First-principles data

- As$_2$Se$_3$ (C2/m, No. 12), two-dimensional crystal, N = 4 layers: LDA electron affinity χ 4.54 eV
- GdCo5 (P6/mmm): rSCAN (remark: not the ground state) density of states N(E) averaged over approximately E$_F$ ± 0.4 eV 1.129 states/eV per atom, spin polarization ratio near the Fermi energy -73.22 %, maximum spin magnetic moment on a single atom 6.606 Bohr magnetons
- NiCo$_2$TiSi$_5$ (Imm2, No. 44), point defect Zr$_\text{Ti}$, on 1 of 4 sublattice sites: PET-OMAD-S (machine-learned potential) substitution energy E$_{sub}$ 0.56 eV
- AgMg (10-10) (R-3m, No. 166), film thickness 4.3 Å: PBE (remark: doubtful) density of states N(E) averaged over approximately E$_F$ ± 0.2 eV 0.439 states/eV per atom
- VTaN (1 0 0) (P4/nmm, No. 129), film thickness 4.6 Å: PBE calculated E$_{gap}$ 0.00 eV
- zinc-blende AlSb: MACE-MPA-0 (machine-learned potential) volume per atom 29.9 A^3/atom [observed: volume 28.86 Å³/atom (diffraction)]
- rock-salt CsCl (Fm-3m), (001) surface, 13.8 Å film: PBE calculated minimum direct energy gap 4.639 eV [observed: bulk CsCl (Pm-3m): band gap 8.1 eV]
- wurtzite BeO (P63mc): SevenNet-0 (machine-learned potential) volume per atom 7.0 A^3/atom [observed: volume 6.90 Å³/atom (diffraction)]